DFT (r2SCAN) run on Mn2P2Y (space group I4/mmm, no. 139) (remark: doubtful: it relaxed to a cell whose proportions differ from the given one's by over 8%) finished: theoretical energy band gap = 0.00 eV
DFT (PBEsol) run on BInPSb (space group P3m1, no. 156) finished: bulk elastic modulus = 77 GPa
evGW@r2SCAN run on LaNaSeSO8 (space group P3m1) finished: theoretical energy band gap = 8.69 eV
DFT (PBEsol) run on BGa2N3 (space group Imm2, no. 44) finished: theoretical direct gap Eg,dir = 2.730 eV
HSE06+D3(BJ) run on C16H4Cl4N4 (space group P-1, no. 2), -0.5% biaxial strain in the (001) plane finished: mean atomic volume = 12.8 A^3/atom [measured: unstrained C16H4Cl4N4 (P-1): volume = 12.89 Å³/atom (296 K, diffraction)]
DFT (r2SCAN) run on Ag3Co3PtRh (space group P-4m2, no. 115) finished: optical reflectivity at a wavelength of 589 nm = 66.77 %, index of refraction n for 589 nm light = 2.222, optical extinction coefficient at a wavelength of 589 nm = 4.045, index of refraction n for 193 nm light = 1.171, optical extinction coefficient at a wavelength of 193 nm = 1.548
hybrid DFT (HSE06) run on Mn3Nb2Pd (space group P63/mmc, no. 194) finished: D(E) averaged from about 0.4 eV below to about 0.4 eV above EF = 0.600 states/eV per atom
GAM run on Ag6AlIn (space group P4/mmm, no. 123) (remark: without LO-TO splitting) finished: highest optical phonon frequency at Γ = 239 cm^-1
DFT (PBEsol) run on Al2CrGe (space group I4/mmm, no. 139), at 10 GPa finished: theoretical energy band gap = 0.00 eV
BEEF-vdW run on CrPt (space group Pmma, no. 51), -1% biaxial strain in the (001) plane finished: D(E) averaged from about 0.4 eV below to about 0.4 eV above EF = 1.067 states/eV per atom, maximum local spin moment = 2.345 Bohr magnetons [measured: unstrained CrPt (CuAu (L1_0) type, P4/mmm): ordered moment = 2.24 μB (for Cr, 298 K, neutron diffraction)]
MACE-MPA-0 (machine-learned potential) run on MgZr3P (space group Pm-3m) finished: bulk elastic modulus = 87 GPa
MACE-MPA-0 (machine-learned potential) run on AsHf4SSi2 (space group P-6m2, no. 187) finished: c44 = 101.7 GPa, Poisson's ratio νH in the Hill approximation = 0.262, longitudinal wave speed cL in a polycrystal = 4.560 km/s, polycrystalline transverse sound velocity = 2.589 km/s, elastic-constant Debye temperature TD = 321.2 K
HSE06+D3 run on C6H10S2 (space group P21/c), -0.75% biaxial strain in the (001) plane finished: mean atomic volume = 10.7 A^3/atom
MACE-MPA-0 (machine-learned potential) run on RuCuAl4 (space group P4/mmm), +2.25% biaxial strain in the (001) plane, other dimensions held finished: energy relative to the unstrained structure = 10.02 meV per atom, average in-plane stress (tensile positive) = 4.101 GPa
AM05 run on S6Ta3Tl2 (space group R32, no. 155) (remark: doubtful: it includes the strain energy of another functional's geometry) finished: formation energy from the elements = -1.05 eV per atom
EAM (force field) run on Mg2Ni2Al (space group Immm), +6.75% shear strain between [001] and [100] (remark: doubtful: it relaxed to a cell whose proportions differ from the given one's by over 8%) finished: energy relative to the unstrained structure = 3.612 meV per atom, shear component of the stress tensor = 0.984 GPa
mBJ run on BaClCs2I3 (space group Immm, no. 71) finished: electron band mass = 0.92 mₑ
SCAN run on AuAg4CuSn4 (space group Pm), at 1 GPa finished: D(E) averaged from about 0.2 eV below to about 0.2 eV above EF = 0.293 states/eV per atom
MACE-MPA-0 (machine-learned potential) run on Y4In3GaO12 (space group P-1) finished: minimum optical phonon frequency ω_min at the Γ point (imaginary modes negative) = 75.08 cm^-1
TASK run on AgCd2Cu3Se4Si2Te4 (space group C2, no. 5) finished: theoretical energy band gap = 1.05 eV
rev-vdW-DF2 run on Nb2PtSe6 (space group C2/m, no. 12) finished: formation energy from the elements = -0.64 eV per atom
WC run on Rb3TcO4 (space group I-42m) finished: electron band mass = 1.46 mₑ
rVV10 run on Hf2S3Se (space group Cm) (remark: without LO-TO splitting) finished: highest optical phonon frequency at Γ = 356 cm^-1
hybrid DFT (HSE06) run on CrOsRu4Ti6 (space group Immm, no. 71) (remark: doubtful) finished: mean atomic volume = 14.5 A^3/atom